HISS run on YScPdCu in No. 216 (remark: without LO-TO splitting) finished: top zone-centre optical mode = 211 cm⁻¹
HSE run on Ti2MoPd in P4/mmm (remark: without LO-TO splitting) finished: top zone-centre optical mode = 313 cm⁻¹
SG4 run on LaBiAl₂O₆ in No. 146 (remark: without LO-TO splitting) finished: top zone-centre optical mode = 739 cm⁻¹
GGA-PBEsol run on MgZn₅Se₄Te₂ in No. 156 (remark: without LO-TO splitting) finished: top zone-centre optical mode = 289 cm⁻¹
SevenNet-l3i5 (machine-learned potential) run on K₂Li₂ThS₄ in No. 12 (remark: without LO-TO splitting) finished: top zone-centre optical mode = 390 cm⁻¹
GGA-PBEsol run on SrRhSi in No. 129 (remark: without LO-TO splitting) finished: top zone-centre optical mode = 356 cm⁻¹
r²SCAN run on ordered ZnS₀.₇₅Te₀.₂₅ in No. 156 (remark: without LO-TO splitting) finished: top zone-centre optical mode = 336 cm⁻¹
HSE12 run on ZrMo2SiC4 in P3m1 (remark: without LO-TO splitting) finished: top zone-centre optical mode = 785 cm⁻¹
LDA run on Au3Rh in Pm-3m (remark: without LO-TO splitting) finished: top zone-centre optical mode = 196 cm⁻¹
SevenNet-0+D3(BJ) (machine-learned potential) run on antifluorite magnesium silicide, (111) biaxial strain, ε = -1% (remark: without LO-TO splitting) finished: top zone-centre optical mode = 267 cm⁻¹ [observed: unstrained Mg2Si (Fm-3m): highest zone-centre phonon 267 cm⁻¹ (at 300 K)]
PET-MAD-S 1.6 (machine-learned potential) run on Ti₄AlAsN₂ in No. 187 (remark: without LO-TO splitting) finished: top zone-centre optical mode = 567 cm⁻¹
r²SCAN run on HgZn₄S₃Te₂ in No. 44 (remark: without LO-TO splitting) finished: top zone-centre optical mode = 293 cm⁻¹
HSE run on niobium indium carbide MAX phase (remark: without LO-TO splitting) finished: top zone-centre optical mode = 652 cm⁻¹
r²SCAN run on NbNO in I41md (remark: without LO-TO splitting) finished: top zone-centre optical mode = 781 cm⁻¹
PET-MAD-S 1.6 (machine-learned potential) run on delta-AuSn in No. 194, under uniaxial strain of -0.5% in the [0001] direction (remark: without LO-TO splitting) finished: top zone-centre optical mode = 163 cm⁻¹
r²SCAN run on Ba₂Y₂O₅ in No. 12 (remark: without LO-TO splitting) finished: top zone-centre optical mode = 511 cm⁻¹
GGA-PBEsol run on AcSCl in No. 216, (111) biaxial strain, ε = -1% (remark: without LO-TO splitting) finished: top zone-centre optical mode = 227 cm⁻¹
PET-OMat-S (machine-learned potential) run on Cu₂HgGeSTe₂Se in No. 8, using the Cu₂HgSiSTe₂Se cell parameters (remark: without LO-TO splitting) finished: top zone-centre optical mode = 312 cm⁻¹
PET-OMat-S (machine-learned potential) run on ordered Ta₀.₅Nb₀.₅Al₃ in No. 123 (remark: without LO-TO splitting) finished: top zone-centre optical mode = 339 cm⁻¹
PET-MAD-S 1.6 (machine-learned potential) run on Pb₂CdSn₃S₆ in No. 12 (remark: without LO-TO splitting) finished: top zone-centre optical mode = 258 cm⁻¹
r²SCAN run on Cu2HfSe3 in C2/m (remark: without LO-TO splitting) finished: top zone-centre optical mode = 245 cm⁻¹
r2SCAN+D3(BJ) run on nitrogen dioxide (NO₂) in No. 204, pressure: 1 GPa (remark: without LO-TO splitting) finished: top zone-centre optical mode = 1805 cm⁻¹ [observed: NO2 (Im-3) at ambient pressure: highest zone-centre phonon 1724 cm⁻¹ (Raman)]
HSE run on Ba₂LaRuO₆ in No. 2, pressure: 4 GPa (remark: not the ground state; without LO-TO splitting) finished: top zone-centre optical mode = 785 cm⁻¹
GGA-PBEsol run on AuBiS₂ in No. 166, (0001) biaxial strain, ε = -1.5% (remark: without LO-TO splitting) finished: top zone-centre optical mode = 397 cm⁻¹
GFN1-xTB (tight binding) run on ordered PbSe₀.₅Te₀.₅ in No. 25, [010] axis strained by +2.4%, remaining dimensions unchanged (remark: without LO-TO splitting) finished: top zone-centre optical mode = 141 cm⁻¹
r²SCAN run on TiCu₅ in No. 65 (remark: without LO-TO splitting) finished: top zone-centre optical mode = 262 cm⁻¹
r²SCAN run on GePtS₃Se in No. 12 (remark: without LO-TO splitting) finished: top zone-centre optical mode = 351 cm⁻¹
rev-vdW-DF2 run on wurtzite indium arsenide, under uniaxial strain of +1.6% in the [0001] direction (remark: without LO-TO splitting) finished: top zone-centre optical mode = 205 cm⁻¹ [observed: InAs (P63mc): highest zone-centre phonon 217.2 cm⁻¹ (nanostructure, 78 K, Raman scattering)]
r²SCAN run on ordered BaGa₀.₅Al₀.₅ in No. 160, (0001) biaxial strain, ε = +4.5% (remark: without LO-TO splitting) finished: top zone-centre optical mode = 251 cm⁻¹
PET-MAD-S 1.6 (machine-learned potential) run on Si3Ge2Sn in I-4m2, -3.6% uniaxial strain along [001], other dimensions held (remark: without LO-TO splitting) finished: top zone-centre optical mode = 480 cm⁻¹
HSE run on Ge5Si2C in Cmm2, at 16 GPa (remark: without LO-TO splitting) finished: top zone-centre optical mode = 724 cm⁻¹
r²SCAN run on La4S2TeSeH4 in C2/m, +1.6% biaxial strain in the (001) plane (remark: without LO-TO splitting) finished: top zone-centre optical mode = 1060 cm⁻¹